First-principles data

According to PBEsol, ordered Cd0.5Zn0.5Se (space group R3m) has a m_e* of 0.07 mₑ.
According to MACE-MPA-0 (machine-learned potential), ordered MgS0.2Te0.8 (space group R3m) (remark: without LO-TO splitting) has a highest Γ-point phonon frequency of 342 1/cm.
According to HSE06, Cu2CdSnO4 (space group P-3m1) (+1.5% biaxial strain in the (0001) plane) has a theoretical band gap E_g of 0.00 eV.
At the LDA level, AlB3As4 (space group Imm2) (external pressure of 3 GPa) shows a volume of 14.9 Å3/atom.
According to WC, 3C-SiC has a theoretical band gap E_g of 1.28 eV. In the lab, SiC (F-43m) shows a band gap of 2.4 eV (cubic 3C zincblende).
According to PBE, a 2D form of MgSn3O4 has a theoretical band gap E_g of 2.63 eV.
At the PBEsol level, Sn3AgAu2 (space group P-3m1) shows a theoretical density of 10.55 g/cm3, a nearest-neighbor distance averaged over all atoms of 2.801 Å, a cell parameter a of 4.333 Å, a length of lattice vector c of 16.61 Å and an average distance from the Ag site to its 8 nearest neighbors of 2.856 Å.
At the LDA level, Ru3Co (space group P-6m2) (+1% biaxial strain in the (0001) plane) shows a density of states N(E) averaged over approximately E_F ± 0.2 eV of 0.964 states/eV per atom, an average electron speed at the Fermi level of 4.425 10⁵ m/s, a spin polarization P close to the Fermi level of -7.42 % and a maximum atom-resolved spin moment of 1.037 μB.
At the vdW-DF-cx level, BN (space group Fmm2) shows a volume of 8.7 Å3/atom. Experimentally, BN (F-43m) has a volume of 5.91 Å³/atom (diffraction).
At the PBE level, Mo3HfO8 (space group Immm) shows a density of states N(E) averaged over approximately E_F ± 0.4 eV of 0.403 states/eV per atom and a spin polarization P close to the Fermi level of 65.96 %.
According to r2SCAN, Ge2Sb2S5 (space group P-3m1) has a theoretical band gap E_g of 0.50 eV.
At the PBE+D3(BJ) level, Sb2Se3 (space group Pnma) shows a hole effective mass m_h* harmonically averaged over directions of 0.415 mₑ.
At the revTPSS level, CdPbSeTe (space group R3m) (+1.6% uniaxial deformation along [0001], cell otherwise fixed) shows an E(ε) − E(0) of 1.486 meV per atom and a uniaxial tensile stress (negative in compression) of 1.117 GPa.
At the PBE+D3 level, PbCdTe2 (space group P3m1) (remark: without LO-TO splitting) shows a highest Γ-point phonon frequency of 145 1/cm.
According to PBEsol, HgPb5S3Te3 (space group P3m1) has a volume of 36.4 Å3/atom.
According to SevenNet-l3i5 (machine-learned potential), SnHfSi2O8 (space group I-4m2) has a Voigt–Reuss–Hill shear modulus of 90.67 GPa, a polycrystalline Young's modulus (Hill) of 236.5 GPa, an elastic tensor component C11 of 367.3 GPa, an elastic tensor component C12 of 60.06 GPa, an elastic tensor component C13 of 140.4 GPa and an elastic tensor component C33 of 418.4 GPa.
At the PBE level, PdTiSi2 (space group Pmmm) shows a density of states N(E) averaged over approximately E_F ± 0.2 eV of 0.464 states/eV per atom and an average electron speed at the Fermi level of 4.582 10⁵ m/s.
At the PBEsol level, Ta3NbCo8 (space group R3m) (spins alternating (11-20) planes) shows a theoretical density of 12.58 g/cm3 and a nearest-neighbor distance averaged over all atoms of 2.473 Å.
According to HSE03, LaSc2S4I (space group P4/mmm) (-1% uniaxial strain along [100]) has a theoretical band gap E_g of 1.33 eV.
At the HSE06 level, CuPb2TeO6 (space group I4/m) (under biaxial strain of -1% in the (001) plane) shows a magnetization M of 0.10 μB/atom.
According to PBEsol, CoFe8Mn3 (space group R32) (-2.25% [1-100] uniaxial strain) has a theoretical band gap E_g of 0.00 eV.
According to PBE, NbO2 (space group I41/amd) has a density of states N(E) averaged over approximately E_F ± 0.2 eV of 0.243 states/eV per atom.
At the MACE-MPA-0 (machine-learned potential) level, Nb3Au (space group Pm-3n) shows a formation energy from the elements of -0.10 eV per atom.
At the PBE level, AgLiP2S6 (space group C2) ((010) in-plane biaxial strain of -1.5%, no out-of-plane cell relaxation) (remark: doubtful) shows a hole effective mass m_h* harmonically averaged over directions of 0.975 mₑ.